YGaSnSi [P4/mmm], (110) biaxial strain, ε = +3%
functional: HISS
volume: 21.9 Å³ per atom

LiYbTe2 [R-3m]
functional: PBEsol
volume: 26.7 Å³ per atom

PdPtSi [P4/nmm]
functional: MS-B86bl
volume: 15.3 Å³ per atom

Au5Al [P4/mmm], (001) biaxial strain, ε = +0.8%
functional: EAM (force field)
volume: 17.4 Å³ per atom

Sr3Cr2O8 [R-3m], +1.5% axial strain in the [0001] direction
functional: r2SCAN
volume: 14.0 Å³ per atom
expt.: unstrained Sr3Cr2O8 (R-3m): volume = 13.89 Å³/atom (diffraction)

TaNbWMo [P-43m]
functional: r2SCAN
volume: 16.7 Å³ per atom

Ag2SiTe3 [Imm2], +0.75% axial strain in the [100] direction
functional: PET-MAD-S 1.6 (machine-learned potential)
volume: 30.6 Å³ per atom

Cs2ReCl6 [Fm-3m]
functional: SCAN
volume: 29.8 Å³ per atom
expt.: volume = 29.96 Å³/atom (diffraction)